With PBEsol, we obtain for Ru$_2$CoSn [P4/mmm] a volume of 14.2 Å³ per atom.
With Stillinger-Weber (force field), we obtain for Cd$_2$ZnTe$_3$ [Imm2] a volume of 32.0 Å³ per atom.
Calculations on NiAs-type NbS [P63/mmc] with LDA yield a volume of 14.8 Å³ per atom. In experiments on NbS (P63/mmc), the volume is 15.42 Å³/atom (diffraction).
With PBE, we obtain for B2 RuAl (under 3 GPa) a volume of 13.4 Å³ per atom. Measurements on RuAl (Pm-3m) at ambient pressure find a volume of 13.39 Å³/atom (diffraction).
With PBE+D3(BJ), we obtain for Sb$_2$S$_3$ [R$\bar{3}$m] (biaxial ε$_∥$ = -1.2%, (0001) plane) a volume of 23.3 Å³ per atom. Experimentally, unstrained Sb2S3 (Pnma) has a volume of 24.33 Å³/atom (225 K, diffraction).
Calculations on SrZnOsO$_4$ [I4mm] with MACE-MPA-0 (machine-learned potential) yield a volume of 13.3 Å³ per atom.
Calculations on ordered In$_{0.5}$Ga$_{0.25}$Al$_{0.25}$N [Pc] with PET-OMat-S+D3(BJ) (machine-learned potential) yield a volume of 13.1 Å³ per atom.
With SevenNet-l3i5 (machine-learned potential), we obtain for Zr$_6$CP$_5$ [C2/m] a volume of 17.6 Å³ per atom.
Calculations on CdAs2 [I4122] with r2SCAN yield a volume of 25.5 Å³ per atom.
With PET-OMat-S+D3(BJ) (machine-learned potential), we obtain for KLaTi$_2$O$_6$ [P4/mmm] (biaxial ε$_∥$ = +2.4%, (001) plane) a volume of 12.4 Å³ per atom.
Calculations on BiSb$_5$Te$_6$ [P3m1] with PET-OMAD-S+D3(BJ) (machine-learned potential) yield a volume of 29.7 Å³ per atom.
With PBEsol, we obtain for Co$_2$Ni$_3$Cu$_3$ [P4mm] (biaxial ε$_∥$ = +1%, (110) plane) a volume of 10.8 Å³ per atom.